* orthorhombic Li2Ti2(PO4)3 (Pbcn): r2SCAN+SOC spin contribution to the magnetization 0.05 T
* tetragonal MnNi7As2Te2 (I4/mmm): r2SCAN+SOC spin contribution to the magnetization 0.28 T
* trigonal Fe2Co3Ga (P-3m1): r2SCAN+SOC spin contribution to the magnetization 1.70 T
* cubic Fe3AuN (Pm-3m): r2SCAN+SOC spin contribution to the magnetization 1.63 T
* cubic TaNi4Ir (F-43m): r2SCAN+SOC spin contribution to the magnetization 0.28 T
* triclinic TlVHCl6 (P1): r2SCAN+SOC spin contribution to the magnetization 0.05 T
* cubic Ta3Fe3N (Fd-3m): r2SCAN+SOC spin contribution to the magnetization 0.88 T
* CrMnNiGa (F-43m): r2SCAN+SOC spin contribution to the magnetization 0.34 T
* cubic Fe3Si (triiron silicide) (Pm-3n): r2SCAN+SOC spin contribution to the magnetization 1.90 T; vs experimental value: Fe3Si (Fm-3m): saturation magnetisation 1.24 T
* trigonal SrPaMoO6 (P-31c): r2SCAN+SOC spin contribution to the magnetization 0.08 T
* cubic TiV2W (Fm-3m): r2SCAN+SOC spin contribution to the magnetization 0.54 T
* MoFe3 (Fm-3m): r2SCAN+SOC spin contribution to the magnetization 1.56 T
* cubic Fe7PtN2 (Fm-3m): r2SCAN+SOC spin contribution to the magnetization 2.04 T
* cubic MnNiRhSn (F-43m): r2SCAN+SOC spin contribution to the magnetization 0.99 T; vs experimental value: MnNiRhSn (L2_1 Heusler, Fm-3m): saturation moment per atom 1.01 μB
* cubic Co4RhPd (F-43m): r2SCAN+SOC spin contribution to the magnetization 1.44 T
* cubic YNi4Cd (F-43m): r2SCAN+SOC spin contribution to the magnetization 0.10 T
* tetragonal Co2MnSi (P4/mmm): r2SCAN+SOC spin contribution to the magnetization 1.33 T; vs experimental value: Co2MnSi (full Heusler, Fm-3m): saturation magnetisation 1.27 T
* Th6Mn23-type Lu6Fe23 (Fm-3m): r2SCAN+SOC spin contribution to the magnetization 1.49 T
* cubic ordered TiTa0.5Nb0.5 (F-43m): r2SCAN+SOC spin contribution to the magnetization 0.31 T
* quaternary Heusler MnFeNiGa (F-43m): r2SCAN+SOC spin contribution to the magnetization 0.95 T; vs experimental value: saturation moment per atom 0.8625 μB (5 K, SQUID magnetometry)
* cubic Co2FeGa (Fm-3m): r2SCAN+SOC spin contribution to the magnetization 1.31 T; vs experimental value: saturation moment per atom 1.3 μB (low temperature compared to Tc, SQUID magnetometry)
* cubic Ni3AuN (Pm-3m): r2SCAN+SOC spin contribution to the magnetization 0.19 T
* tetragonal MnNiGa2 (P4/mmm): r2SCAN+SOC spin contribution to the magnetization 0.69 T
* orthorhombic Cr2Co3Ni3 (Pmmm): r2SCAN+SOC spin contribution to the magnetization 0.17 T
* ScMnCoSi2 (I-4m2): r2SCAN+SOC spin contribution to the magnetization 0.59 T
* orthorhombic Zr2Mn2In (Cmmm): r2SCAN+SOC spin contribution to the magnetization 0.91 T
* cubic Cs2NaGdF6 (Fm-3m): r2SCAN+SOC spin contribution to the magnetization 0.43 T
* cubic MgMnCr4Se8 (F-43m): r2SCAN+SOC spin contribution to the magnetization 0.65 T
* CaScCo4 (F-43m): r2SCAN+SOC spin contribution to the magnetization 0.65 T
* cubic YFe4In (F-43m): r2SCAN+SOC spin contribution to the magnetization 1.21 T
* V2CrFe (P4/mmm): r2SCAN+SOC spin contribution to the magnetization 0.13 T
* W2Co21B6 (Fm-3m): r2SCAN+SOC spin contribution to the magnetization 1.01 T